Simulation summary

According to r2SCAN, Re₄Mg₂Si₅ (space group Ibam) has a volume of 14.3 Å³ per atom.
According to r²SCAN+rVV10, Mo₁₁Zn₅Na₆N₂₂ (space group P3m1) has a volume of 10.6 Å³ per atom.
According to r²SCAN+rVV10, SnSr₃I₂ (space group Fddd) has a volume of 40.3 Å³ per atom.
According to r²SCAN+rVV10, 1T'''-molybdenum disulphide has a volume of 18.4 Å³ per atom. Measurements on MoS2 (R3m) find a volume of 17.73 Å³/atom (diffraction).
At the r2SCAN level, AlGa₂P₃ (space group P6₃mc) shows a volume of 20.4 Å³ per atom.
At the r2SCAN level, Ti₄Mg₃CaO₁₂ (space group R3) shows a volume of 10.7 Å³ per atom.
At the r2SCAN level, SnInCo₄Mn₂ (space group R-3m) shows a volume of 13.2 Å³ per atom.
According to r2SCAN, BeHf₂B₃ (space group P6/mmm) has a volume of 10.5 Å³ per atom.
At the optB86b-vdW level, WNbO₄ (space group Cmmm) shows a volume of 11.5 Å³ per atom.
At the r²SCAN+U level, Mo₂TaO₆ (space group P4₂nm) shows a volume of 11.8 Å³ per atom.
According to r2SCAN, TlHgEr (space group P6₃mc) has a volume of 24.9 Å³ per atom.
According to r²SCAN+rVV10, CsSbTe₄ (space group P2₁/c) has a volume of 39.5 Å³ per atom.
According to r2SCAN, AIS (space group P2₁2₁2₁) has a volume of 24.8 Å³ per atom. When AgInS2 (R-3m) is measured, the volume is 19.76 Å³/atom (diffraction).
According to HSE06, FeCoBi₂O₆ (space group R3) has a volume of 11.7 Å³ per atom.
According to r2SCAN, Ba8Be24O31 (space group C2) has a volume of 11.0 Å³ per atom.
At the r2SCAN level, SnBi₂S₄ (space group Pnma) shows a volume of 25.0 Å³ per atom.